Heusler PrAu2In: calculated and measured properties

### Lattice constant a
| source | value | notes |
|---|---|---|
| GGA-PBEsol | 7.001 Å | calculated |
| measured | 7.055 Å | diffraction |

### Volume
| source | value | notes |
|---|---|---|
| r²SCAN | 22.62 Å³/atom | calculated |
| LDA+U | 21.12 Å³/atom | calculated |
| PET-OMat-S (machine-learned potential) | 23.09 Å³/atom | calculated |
| GGA-PBEsol | 21.45 Å³/atom | calculated |
| measured | 21.95 Å³/atom | diffraction |